Computed values

- hexagonal ordered CdSe<sub>0.5</sub>Te<sub>0.5</sub> (P-6m2, #187), P = 1.5 GPa: PBEsol volume 24.3 Å3/atom
- monoclinic CdMnTe<sub>2</sub> (Cm, #8): PBEsol volume 31.7 Å3/atom
- rhombohedral Mo<sub>6</sub>CaS<sub>8</sub> (R-3, #148): PBEsol volume 17.8 Å3/atom
- wurtzite cadmium telluride, under uniaxial strain of +1.5% in the [1-100] direction: PET-OMat-S+D3(BJ) (machine-learned potential) volume 34.9 Å3/atom; vs observed: unstrained CdTe (F-43m): volume = 34.01 Å³/atom (diffraction)
- orthorhombic Ag<sub>8</sub>SnSe<sub>6</sub>: PBE volume 24.1 Å3/atom; vs observed: volume = 22.80 Å³/atom (diffraction)
- orthorhombic ordered In<sub>0.5</sub>Ga<sub>0.5</sub>P<sub>0.25</sub>As<sub>0.5</sub>Sb<sub>0.25</sub> (Pmm2, #25), under uniaxial strain of +0.8% in the [001] direction: PBEsol+D3(BJ) volume 25.4 Å3/atom
- tetragonal ordered Ga<sub>0.8</sub>Al<sub>0.2</sub>P<sub>0.2</sub>As<sub>0.8</sub> (I-4m2, #119): PBEsol volume 22.2 Å3/atom
- PbZrO3 (Amm2), +3% biaxial strain in the (100) plane: PET-MAD-S 1.6 (machine-learned potential) volume 15.2 Å3/atom; vs observed: unstrained PbZrO3 (Amm2): volume = 14.36 Å³/atom (diffraction)